Computed values

r2SCAN+rVV10 run on In(NH3)3Cl3 (P-1) finished: formation energy = -0.8 eV per atom
r2SCAN meta-GGA run on wadeite-type HfK2Si3O9 finished: formation energy = -3.1 eV per atom
r2SCAN+U run on WVZn2O6 (P2_1/c, monoclinic) finished: formation energy = -2.0 eV per atom
r2SCAN+rVV10 run on Mg2CdSnCl8 (P2/m) finished: formation energy = -1.7 eV per atom
r2SCAN meta-GGA run on Zr6PtZn5 (Immm) finished: formation energy = -0.4 eV per atom
r2SCAN meta-GGA run on Au8Ni4Y (I4/mmm, tetragonal) finished: formation energy = -0.2 eV per atom
r2SCAN meta-GGA run on Sn3GaRh4Sr2 (P-4m2, tetragonal) finished: formation energy = -0.7 eV per atom
r2SCAN meta-GGA run on Ca10(AsO4)6(CO3) (P1) finished: formation energy = -2.5 eV per atom
r2SCAN+U run on MnTiO3 (P-1) finished: formation energy = -2.8 eV per atom [experiment: MnTiO3 (R-3): formation enthalpy -1359 kJ/mol (298 K, Kubaschewski's thermochemical tables)]
r2SCAN+rVV10 run on C10H8ClN3O4 (P-1) finished: formation energy = -0.2 eV per atom
r2SCAN meta-GGA run on Ga2Pt8Fe (C2/m, monoclinic) finished: formation energy = -0.4 eV per atom
r2SCAN+rVV10 run on Te5Br2 (C2/c, monoclinic) finished: formation energy = -0.1 eV per atom
r2SCAN meta-GGA run on AlGaNi2La2 (Pm, monoclinic) finished: formation energy = -0.5 eV per atom
r2SCAN+rVV10 run on N2H8S (Fm-3m, cubic) finished: formation energy = -0.4 eV per atom
r2SCAN meta-GGA run on Eu2BN2I (P2_1/m, monoclinic) finished: formation energy = -1.5 eV per atom
r2SCAN+U+rVV10 run on VInBeF6 (P1, triclinic) finished: formation energy = -2.9 eV per atom
r2SCAN meta-GGA run on ReLi5O5 (C2/m, monoclinic) finished: formation energy = -2.0 eV per atom
r2SCAN meta-GGA run on SnMg3N (Pm-3m, cubic) finished: formation energy = -0.5 eV per atom
r2SCAN+rVV10 run on NiBaAs (Pnma, orthorhombic) finished: formation energy = -0.8 eV per atom
r2SCAN meta-GGA run on AuPt4La2As3 (P-4m2, tetragonal) finished: formation energy = -0.9 eV per atom
r2SCAN meta-GGA run on Na3As (sodium arsenide) (Fm-3m, cubic) finished: formation energy = -0.5 eV per atom [experiment: Na3As (P63/mmc): formation enthalpy -205 kJ/mol (single crystal, 298.15 K)]
r2SCAN meta-GGA run on Ni3FeTi8 (P4/mmm, tetragonal) finished: formation energy = -0.2 eV per atom
r2SCAN+rVV10 run on Hf2MgK2Te6 (C2/m, monoclinic) finished: formation energy = -1.1 eV per atom
r2SCAN+rVV10 run on CdCeCl6 (C2/m, monoclinic) finished: formation energy = -1.9 eV per atom
r2SCAN meta-GGA run on Tc2Nd5O12 (C2/m, monoclinic) finished: formation energy = -3.0 eV per atom
r2SCAN+U run on FeCuFrF6 (P1, triclinic) finished: formation energy = -2.5 eV per atom
r2SCAN+rVV10 run on Tl3TaPo4 (I-43m, cubic) finished: formation energy = -0.1 eV per atom
r2SCAN meta-GGA run on Ca5PtGe2 (I4/mcm) finished: formation energy = -0.7 eV per atom
r2SCAN meta-GGA run on Ru2NbTaSb2 (Pm, monoclinic) finished: formation energy = -0.5 eV per atom
r2SCAN meta-GGA run on K2ZnP2O7 (potassium zinc pyrophosphate) (P4_2/mnm, tetragonal) finished: formation energy = -2.4 eV per atom
r2SCAN meta-GGA run on InIrNiSc (F-43m, cubic) finished: formation energy = -0.6 eV per atom
r2SCAN meta-GGA run on Ba6Ag5In (Immm) finished: formation energy = -0.3 eV per atom